DFT results

ZrF4 in Ccce, no. 68, at 6 GPa by GLLB-SC (remark: doubtful) → hole effective mass mh* harmonically averaged over directions 4.513 m_0
Pb2YTaF12 in C222, no. 21 by BLYP (remark: doubtful) → hole effective mass mh* harmonically averaged over directions 1.108 m_0
wurtzite AlN in P63mc, no. 186, (10-10) biaxial strain, ε = -2.4% by r2SCAN+D3(BJ) → hole effective mass mh* harmonically averaged over directions 0.694 m_0, energy relative to the unstrained structure 16.27 meV per atom, mean in-plane normal stress in the tension-positive convention -10.73 GPa
Cd2Zn3S3Se2 in R3m, no. 160 by PBE → hole effective mass mh* harmonically averaged over directions 0.349 m_0
Ba4HfSnO8 in C2/m, no. 12 by LDA (remark: doubtful) → hole effective mass mh* harmonically averaged over directions 1.605 m_0
NaLiNb2O6 in R3, no. 146, -1.5% axial strain in the [0001] direction by LDA → hole effective mass mh* harmonically averaged over directions 2.857 m_0
Sr2Br3I in P-6m2, no. 187 by PBEsol → hole effective mass mh* harmonically averaged over directions 2.743 m_0
Li2O in Fm-3m, at 4.5 GPa by r²SCAN (remark: doubtful) → hole effective mass mh* harmonically averaged over directions 1.414 m_0
cubic Li3Bi in Fm-3m, no. 225 by MS2 → hole effective mass mh* harmonically averaged over directions 0.214 m_0
tetragonal YOCl in P4/nmm, no. 129, (001) biaxial strain, ε = +3% by mBJ (remark: doubtful) → hole effective mass mh* harmonically averaged over directions 1.234 m_0
ScBa2NbO6 in P4/mmm, +1.5% biaxial strain in the (001) plane by PBE → hole effective mass mh* harmonically averaged over directions 1.729 m_0, energy relative to the unstrained structure 6.060 meV per atom, mean in-plane normal stress in the tension-positive convention 4.385 GPa
Al3B5N8 in Amm2, no. 38 by r2SCAN+rVV10 (remark: doubtful) → hole effective mass mh* harmonically averaged over directions 1.097 m_0
Ga4TeSe2S in Cm, no. 8 by revPBE → hole effective mass mh* harmonically averaged over directions 0.400 m_0
portlandite CaH2O2 by LDA → hole effective mass mh* harmonically averaged over directions 1.098 m_0, Voigt–Reuss–Hill shear modulus 25.56 GPa, Young's modulus (Voigt–Reuss–Hill average) 65.64 GPa, elastic modulus C11 120.1 GPa, elastic modulus C12 42.02 GPa [measured: shear modulus 21.2 GPa (single crystal, Brillouin scattering), Young's modulus 38 GPa, C11 102.8 GPa (single crystal, Brillouin scattering), C12 36.18 GPa (portlandite)]
NaZnCO3F in P-6m2 by PBE (remark: doubtful) → hole effective mass mh* harmonically averaged over directions 2.442 m_0
CsNaF2 in R-3m, no. 166 by WC (remark: doubtful) → hole effective mass mh* harmonically averaged over directions 2.161 m_0
fluorite CdF2 in Fm-3m, no. 225, at 12 GPa by PBEsol → hole effective mass mh* harmonically averaged over directions 2.854 m_0
YSc2AlN4 in Cm, no. 8, (100) biaxial strain, ε = -0.75% by r²SCAN → hole effective mass mh* harmonically averaged over directions 0.566 m_0, energy relative to the unstrained structure 1.953 meV per atom, mean in-plane normal stress in the tension-positive convention -3.343 GPa
BaSrTi2O6 in Pm, no. 6, +2.25% axial strain in the [010] direction by PBE (remark: doubtful: the cells may differ in a second way, such as a distortion that only some of them made, so their differences needn't come from the stated change) → hole effective mass mh* harmonically averaged over directions 1.173 m_0
Cs2TaNbO6 in P4/mmm by PBEsol (remark: doubtful) → hole effective mass mh* harmonically averaged over directions 0.565 m_0
InNbO4 in C2/m, no. 12 by LDA → hole effective mass mh* harmonically averaged over directions 2.774 m_0
Sn3GeS8, 2D sheet, uniaxial strain of +1% parallel to the shortest primitive vector by PBEsol (remark: doubtful) → hole effective mass mh* harmonically averaged over directions 0.417 m_0
high tridymite (SiO2), (0001) biaxial strain, ε = +1.2% by PBEsol (remark: doubtful) → hole effective mass mh* harmonically averaged over directions 1.492 m_0
AlB7N8 in Pmm2, at 1 GPa by PBE+D3(BJ) (remark: doubtful) → hole effective mass mh* harmonically averaged over directions 1.257 m_0